Computed values

## orthorhombic NbPSe (Immm)
optB86b-vdW results
E_f: -0.76 eV per atom

## Zr4C3N (Cmmm)
r2SCAN results
density of electronic states g(E) within roughly 0.2 eV on either side of the Fermi level: 0.175 states/eV per atom

## orthorhombic TiWMo₂Si₈ (Pmmm)
r2SCAN results
room-temperature resistivity: 18.3 μΩ·cm

## monoclinic Sr₆SSe₃Te₂ (C2/m)
evGW0@r2SCAN results
calculated band-gap energy: 3.30 eV

## orthorhombic AlInPBi (Pmm2)
HSE06 results
compression modulus: 56 GPa

## cubic CdAgRhH₆ (F4̄3m)
PBEsol+SOC results
calculated band-gap energy: 1.86 eV

## orthorhombic ordered Ga₀.₅Al₀.₅Se (Pnma), using the GaAlTe₂ cell parameters
TASK results
remark: doubtful: a control may not isolate what it is meant to, or may not be quite as described
calculated band-gap energy: 2.91 eV

## monoclinic Cs₂Li₂Cd₂Te₃Se (C2)
PBEsol results
atomic volume: 31.4 Å^3/atom

## cubic Al₃BN₄ (P4̄3m), (110) biaxial strain, ε = -0.5%
r2SCAN results
εs: 9.5

## Hg2Ge2Bi3As (C2)
LDA results
atomic volume: 30.1 Å^3/atom

## rhombohedral Ta₂V₃Mn (R3̄m)
SOGGA results
atomic volume: 14.1 Å^3/atom

## orthorhombic LaYMo₂N₆ (Amm2), (010) biaxial strain, ε = -2.25%
r2SCAN results
energy difference ΔE with respect to the unstrained lattice: 10.05 meV atom⁻¹
average in-plane stress (tensile positive): -4.973 GPa

## tetragonal Ba₃Sc₂Cu₂O₅S₂ (I4/mmm), -2.25% axial strain in the [001] direction
r2SCAN results
lattice constant a: 4.160 Å
unit-cell edge length c: 26.64 Å
crystallographic density Dx: 5.570 g/cm³
mean NN distance: 2.307 Å
shortest bond length from Sc to its first coordination sphere: 1.971 Å
longest Sc–neighbour distance in the first coordination sphere: 2.096 Å
expt.: unstrained Ba3Sc2Cu2O5S2 (I4/mmm): a = 4.145, c = 27.124 Å (synchrotron powder XRD)

## monoclinic Na₂HOCl (P2₁/m)
SevenNet-0 (machine-learned potential) results
θD from the mean sound velocity: 256.7 K

## orthorhombic HfIrPtAu (Pmmm)
r2SCAN results
remark: without LO-TO splitting
highest phonon wavenumber at q = 0 (without LO–TO splitting): 169 cm-1

## hexagonal NiMoP₂ (P6₃/mmc)
PBEsol results
E_f: -0.68 eV per atom